[HSE] Fe₃TlTe₃ in P6₃/m, no. 176: calculated VBM–CBM gap = 0.00 eV
[MACE-MPA-0+D3(BJ) (machine-learned potential)] LaScNb₂O₈ in C2, no. 5: bulk modulus B = 142 GPa
[GGA-PBEsol] TaWMoP₃ in P-6m2, no. 187, P-6m2 atomic arrangement with 14% mixed pairs: atomic volume = 14.6 Å³/atom
[LDA] SnCO₄ in C2, no. 5 (remark: doubtful: it includes the strain energy of another functional's geometry): E_form = -1.43 eV per atom
[LDA] TiWO5 in I4mm (remark: doubtful): orientationally averaged effective hole mass (harmonic average) = 1.398 mₑ
[GGA-PBEsol] In₂GaSb₃ in Imm2, no. 44, +3.6% uniaxial strain parallel to [100]: tension-positive uniaxial stress = 1.987 GPa
[LDA] ZnIn₂S₄, sheet, uniaxial strain of +3% parallel to the shortest primitive vector: strain energy = 3.714 meV/atom, 2D uniaxial stress σ (positive in tension) = 2.549 N/m
[GGA-PBEsol] NaBO₂ in P2₁/c, no. 14: electron band mass = 0.60 mₑ
[LDA+U] rutile TiO2 in P42/mnm: atomic volume = 10.3 Å³/atom; vs experiment: volume 10.38 Å³/atom (diffraction)
[GGA-PBEsol] Si3C2Ge in Imm2, -0.8% uniaxial strain along [100]: distance from carbon to the furthest atom in its first coordination sphere = 1.928 angstrom, mean lateral strain ε_lat = 0.236 %
[GGA-PBEsol] Mg₄S₂SeTe in P3m1, no. 156: electron band mass = 0.23 mₑ
[GGA-PBEsol] K₂PdC₂ in P-3m1, no. 164, using the Rb₂PdC₂ cell parameters: Voigt–Reuss–Hill shear modulus = 13.79 GPa, aggregate Young's modulus Y (VRH) = 35.40 GPa, C11 = 26.23 GPa, C12 = 7.77 GPa, C13 = 5.72 GPa
[SevenNet-l3i5 (machine-learned potential)] LaGa₃B₄O₁₂ in R32, no. 155: lowest optical phonon frequency at Γ (imaginary shown as negative) = 31.08 cm^-1
[GGA-PBEsol] LiCuTa₂O₆ in R32, no. 155: calculated VBM–CBM gap = 0.92 eV
[SevenNet-l3i5 (machine-learned potential)] Sc2InGaO6 in R3: Voigt–Reuss–Hill shear modulus = 68.08 GPa, aggregate Young's modulus Y (VRH) = 180.4 GPa, C11 = 284.6 GPa, C12 = 147.8 GPa, C13 = 115.1 GPa, C33 = 236.9 GPa
[LDA] PtNi₃Sn₄ in R3m, no. 160: density of states N(E) averaged over approximately EF ± 0.2 eV = 0.353 states/eV per atom
[r²SCAN] Ba₄HfZrTi₂O₁₂ in Amm2, no. 38, +2% (100) biaxial strain, out-of-plane dimension fixed: electron band mass = 0.88 mₑ
[GLLB-SC] Ca₂TiSnO₆ in P4/mmm, no. 123, under an applied pressure of 3 GPa (remark: doubtful): electron band mass = 0.83 mₑ
[GGA-PBE] BiFe2AlO6 in R3, -4.5% biaxial strain in the (0001) plane, other dimensions held (remark: doubtful): electron band mass = 1.90 mₑ
[PET-OMat-S (machine-learned potential)] K2PtC2 in P-3m1, +4.5% biaxial strain in the (11-20) plane: atomic volume = 26.1 Å³/atom
[r²SCAN] Pb3ZrTi2O9 in Pmm2 (remark: without LO-TO splitting): highest-frequency Γ mode without LO–TO splitting = 735 cm^-1
[optB88-vdW] SbGaPAs in Pm: density of states N(E) averaged over approximately EF ± 0.4 eV = 0.202 states/eV per atom
[SevenNet-l3i5+D3(BJ) (machine-learned potential)] WSSe in R3m, -0.75% biaxial strain in the (0001) plane: atomic volume = 18.0 Å³/atom
[PET-OMat-S+D3(BJ) (machine-learned potential)] CdZnO2 in Cm, -1% biaxial strain in the (001) plane: atomic volume = 14.1 Å³/atom
[GGA-PBEsol] NaCl-type YS: C44 = 25.26 GPa, Poisson's ratio (Hill) = 0.294, isotropic aggregate VP = 5.881 km/s, transverse wave speed cT in a polycrystalline solid = 3.176 km/s, Debye temperature ΘD from the average sound velocity = 387.0 K; vs experiment: C44 30 GPa, Poisson's ratio 0.284 (single crystal, isotropic average of ultrasonic single-crystal elastic constants), longitudinal speed of sound 5.794 km/s (single crystal, isotropic average of ultrasonic single-crystal elastic constants), transverse speed of sound 3181 m/s (NaCl type, polycrystal), Debye temperature 387 K (NaCl structure, from elastic constants)
[GGA-PBE] CrCl₃, sheet: lowest optical phonon frequency at Γ (imaginary shown as negative) = 104.0 cm^-1
[GGA-PBEsol] MgCdZn2O4 in Amm2, -0.8% uniaxial strain along [010] (remark: without LO-TO splitting): highest-frequency Γ mode without LO–TO splitting = 574 cm^-1
[HSEsol] Ti₃SnO₈ in C2/m, no. 12: calculated Eg (direct) = 3.235 eV
[SevenNet-0 (machine-learned potential)] YAl₄BN₆ in P3m1, no. 156: lowest optical phonon frequency at Γ (imaginary shown as negative) = 24.25 cm^-1
[PET-OMAD-S+D3(BJ) (machine-learned potential)] Sc₂Y₂AlN₅ in R3m, no. 160: Voigt–Reuss–Hill shear modulus = 135.9 GPa, aggregate Young's modulus Y (VRH) = 331.1 GPa, C11 = 372.8 GPa, C12 = 117.4 GPa, C13 = 94.16 GPa, C33 = 408.3 GPa
[PW91] Mo4InSe8 in F-43m (remark: doubtful): density of states N(E) averaged over approximately EF ± 0.4 eV = 0.386 states/eV per atom
[GW (G0W0@PBE)] Janus SnSSe: calculated Eg (direct) = 1.875 eV